Computed values

Formula  Symmetry  lab value  Functional  Result
indium manganite (MnInO₃)  Pnma  MnInO3 (P63cm): ordered moment = 3.25 μB (for Mn, at 1.5 K, by neutron diffraction, on a powder)  r²SCAN+U  largest atomic magnetic moment 3.38 μ_B; saturation magnetic polarisation J_s 0.86 T; E(lowest non-FM order) − E(FM) 8 meV per magnetic atom
NaCoMoO4(OH)  Cc  -  r²SCAN+U  largest atomic magnetic moment 2.57 μ_B; saturation magnetic polarisation J_s 0.00 T; E(lowest non-FM order) − E(FM) -27 meV per magnetic atom
FePd₂  P3̄m1  -  r2SCAN meta-GGA  largest atomic magnetic moment 3.31 μ_B; saturation magnetic polarisation J_s 1.04 T; magnitude of the spin polarisation of the Fermi-level density of states 62 %; E(lowest non-FM order) − E(FM) 6 meV per magnetic atom
Tl₃Mn₂As₂F₁₃  C2/m  -  r²SCAN+U  largest atomic magnetic moment 4.20 μ_B; saturation magnetic polarisation J_s 0.00 T; E(lowest non-FM order) − E(FM) -18 meV per magnetic atom